Computed values

At the r²SCAN+U level, K2MoF6 (P-3m1) (remark: the magnetic order is undecided) shows a maximum local magnetic moment of 1.11 Bohr magnetons, a magnetization of 0.17 T and an energy by which FM order is favored over the best competing order of 0.0 meV per magnetic atom.

According to DFT-PBE, Ag4Sn3Se5 (R-3m) has an E_form of -0.22 eV atom⁻¹.

At the DFT-HSE06 level, NaFe2O2N (P21) shows a magnetization M of 0.00 Bohr magnetons per atom.

At the DFT-r2SCAN level, TiTa2B6 (P6/mmm) shows a magnetization M of 0.00 Bohr magnetons per atom.

At the DFT-r2SCAN level, Mn5Fe2S8 (P-42m) shows an E_form of -0.89 eV atom⁻¹.

According to rev-vdW-DF2, H3Cl3O2 (Cm) has a calculated E_g of 2.53 eV.

At the r²SCAN+rVV10 level, ThOsO4F4 (F-43m) shows a magnetization M of 0.00 Bohr magnetons per atom.

At the DFT-PBE level, LuBiO4 (C2/c) shows a compression modulus of 129 GPa.

At the DFT-HSE06 level, SrSm2BeO5 (P2221) (remark: 4f moments left out) shows a magnetization M of 0.00 Bohr magnetons per atom.

At the r²SCAN+rVV10 level, ZnTe (Pm-3n) shows an average volume per atom of 35.4 Å^3/atom. Experiment gives ZnTe (F-43m) a volume of 28.08 Å³/atom (diffraction).

At the r²SCAN+rVV10 level, ZrSnSe3 (P3m1) shows a calculated E_g of 0.00 eV. When ZrSnSe3 (orthorhombic needle-like phase, Pnma) is measured, the band gap is 1.0 eV (single crystal, 300 K, spectroscopic ellipsometry).

At the r²SCAN+rVV10 level, ThOsBr (P-3m1) (remark: the magnetic order is undecided) shows a maximum local magnetic moment of 0.15 Bohr magnetons, a magnetization of 0.02 T, a magnitude of the spin polarization at the Fermi level of 32 % and an energy by which FM order is favored over the best competing order of 3 meV per magnetic atom.